DFT results

PbIn2CrF8 (P-1) by hybrid DFT (HSE06) → calculated min. direct gap 3.31 eV, calculated band gap in the presence of spin-orbit coupling 3.11 eV
CaMg14FeO16 (P4/mmm) by r²SCAN+U shifted to the HSE06 gap → long-wavelength limit of the optical refractive index n_∞ 1.76, electronic contribution to the dielectric constant 3.09, refractive index at 589 nm 1.78, optical birefringence (λ → ∞) 0.013, birefringence at 589 nm 0.015, Abbe number V_d 50
Sr3ZnBi (C2/m) by r²SCAN+rVV10 → Zn 3d orbital occupancy per atom 10, occupied Zn 3d band center relative to the Fermi level -7.27 eV, Bi 6s orbital occupancy per atom 1.9, occupied Bi 6s band center relative to the Fermi level -10.41 eV, Bi 6p orbital occupancy per atom 4.9, occupied Bi 6p band center relative to the Fermi level -1.86 eV
LiAlS3O6Cl4 (Pnma) by r²SCAN+rVV10 → mean atomic volume 19.7 A^3/atom [experiment: volume = 21.41 Å³/atom (diffraction)]
Fe3Co4Ir (P4/mmm) by DFT (r2SCAN) → density of states at the Fermi level 0.66 per eV per atom
PbGaTeO6 (P-31c) by DFT (r2SCAN) → EFG tensor eigenvalue V_zz for Pb -6.71 ×10²¹ V/m², asymmetry parameter of the electric field gradient at Pb 0.00, EFG tensor eigenvalue V_zz for Ga 2.46 ×10²¹ V/m², asymmetry parameter of the electric field gradient at Ga 0.00, unsigned quadrupole coupling constant (QCC) of Ga 10.2 MHz, max. NQR freq. (Ga) 5.09 MHz
Sr3Fe2ScO9 (P-3m1) by r²SCAN+U → magnetization M 0.47 μB/atom
Sr2Cu4GeSi3 (P-4m2) by DFT (r2SCAN) → average Bader volume per Sr atom 17.2 Å³, average Bader volume per Cu atom 15.7 Å³, average Bader volume per Ge atom 19.4 Å³, average Bader volume per Si atom 19.6 Å³
Hf3Ga4 (Cmcm) by DFT (r2SCAN) → L* 76, CIELAB a* -1, CIE 1976 b* coordinate 6, colour coordinate C* (CIELAB) 6
NaRuBr6 (P42/m) by hybrid DFT (HSE06) → calculated min. direct gap 1.09 eV
Ba6RhPt (Amm2) by r²SCAN+rVV10 → total spin magnetization with SOC 0.47 μB per formula unit
Ti6FeS2 (P-62m) by DFT (r2SCAN) → minimum Ti–Fe interatomic distance 2.38 Å, minimum Ti–S interatomic distance 2.56 Å
HfFePt2 (P4/mmm) by DFT (r2SCAN) → average QTAIM charge of Hf 1.82 e, average QTAIM charge of Fe 0.32 e, average QTAIM charge of Pt -1.07 e
Rb3MgCd2Cl9 (P-3m1) by r²SCAN+rVV10 → Rb 4p orbital occupancy per atom 6.0, mean energy of the filled rubidium 4p states measured from the valence band edge -8.56 eV, Cd 4d orbital occupancy per atom 10, mean energy of the filled cadmium 4d states measured from the valence band edge -6.55 eV, Cl 3p orbital occupancy per atom 5.7, mean energy of the filled chlorine 3p states measured from the valence band edge -1.19 eV
MgZrIrPt (I-4m2) by DFT (r2SCAN) → ħω_p (intraband, unscreened) 4.97 eV, smallest principal value of unscreened ħω_p 2.22 eV, position of the lowest plasmon resonance 13.67 eV, Q_LSP (−ε′/ε″) at 633 nm 0.19, solar absorptance α_s (opaque) 39 %, daylight transmittance of a 10 nm film 27 %
SrLuAgS3 (C2/m) by DFT (r2SCAN) → mean atomic volume 22.6 A^3/atom
Fr5HCl4 (Immm) by r²SCAN+rVV10 → mean atomic volume 42.2 A^3/atom
SnNbS2 (P-6m2) by DFT (r2SCAN) → Sn 5s orbital occupancy per atom 1.8, occupied Sn 5s band center relative to the Fermi level -6.60 eV, Sn 5p orbital occupancy per atom 1.9, Nb 4d orbital occupancy per atom 4.1, S 3p orbital occupancy per atom 4.5, occupied S 3p band center relative to the Fermi level -3.90 eV
Sc3GaCN (P-3m1) by DFT (r2SCAN) → interband imaginary permittivity ε″ at 0.5 eV 53, interband imaginary permittivity ε″ at 0.75 eV 23, interband imaginary permittivity ε″ at 1 eV 14, interband imaginary permittivity ε″ at 1.25 eV 14, interband imaginary permittivity ε″ at 1.5 eV 12, interband imaginary permittivity ε″ at 2 eV 13
CsBi2Cl7 (Cmmm) by r²SCAN+rVV10 → c-axis electron effective mass 0.096 m_e, a-axis electron effective mass 1.3 m_e, b-axis electron effective mass 1.8 m_e
Sc3Ag4Ge2Si2 (Immm) by DFT (r2SCAN) → ħω_p (intraband, unscreened) 2.90 eV, smallest principal value of unscreened ħω_p 1.96 eV, position of the lowest plasmon resonance 14.48 eV, solar absorptance α_s (opaque) 49 %, daylight transmittance of a 10 nm film 21 %, width of the hyperbolic region 0.00 eV
Mn3Zn5 (Cmmm) by DFT (r2SCAN) → magnetization M 0.46 μB/atom
Ca2Te2O7 (Cm) by DFT (r2SCAN) (remark: elastically unstable) → second-order elastic constant C46 29.1 GPa
In3CrF6 (Fm-3m) by r²SCAN+U → maximum spin moment within an atomic sphere 2.43 μB